HSE06 predicts that Sc3GaO (Cmcm) has a calculated energy band gap of 0.00 eV.
HSE06 predicts that a slab model of the (101̄0) surface of Nb₂Co₃Sn (~9 Å thick, indexed on the ordered crystal's axes, outermost Co replaced by Rh) has a calculated energy band gap of 0.00 eV.
r2SCAN+D3(BJ) predicts that Mg₂PbSiP₄ (I4̄) has a calculated energy band gap of 1.12 eV.
PBEsol+DMFT predicts that ZrMn₆AlIn₅ (P6̄m2) has a calculated energy band gap of 0.00 eV.
r2SCAN+SOC gives the (010) face of Ta₃MoAs₃P (Cm) (thickness t = 8.4 Å) a calculated energy band gap of 0.00 eV.
WC gives Zr₂Pd₂AlSb (I4̄2d) a calculated energy band gap of 0.42 eV.
PBEsol gives Fe₁₃Ir₃ (P4/mmm) a calculated energy band gap of 0.00 eV.
SCAN0 predicts that Mg₄Te₃SO₁₆ (P4̄3m) has a calculated energy band gap of 5.96 eV.
HSE06 gives the (001) face of Zn₂ZrF₈ (C2/m) (thickness t = 12.8 Å) a calculated energy band gap of 7.06 eV.
HSE06 gives the (010) face of GaAl₃N₂P₂ (Cm) (thickness t = 8.6 Å) a calculated energy band gap of 1.94 eV.
PBEsol gives AgCuIn₂Se₄ (I4̄2m) a calculated energy band gap of 0.00 eV. In the lab, AgCuIn2Se4 (alloy, I-42d) shows a band gap of 1.14 eV (film, optical absorption).
HSE12s predicts that the (001) face of FePt₂ (I4/mmm) (thickness t = 5.7 Å) has a calculated energy band gap of 0.00 eV.
HSE06 predicts that a (110) film of Hf2ZnIn (about 8 Å thick, with Al for the outermost In) has a calculated energy band gap of 0.00 eV.
SG4 gives the (110) face of Zn₂OSe (I4̄2d) (thickness t = 5.4 Å) a calculated energy band gap of 1.55 eV.
HSE06 gives PtNi₂ (Cmcm) a calculated energy band gap of 0.00 eV.
HSE06 predicts that a (110) film of CaLaZnIn (about 8 Å thick, with Ba for the outermost Ca) has a calculated energy band gap of 0.00 eV.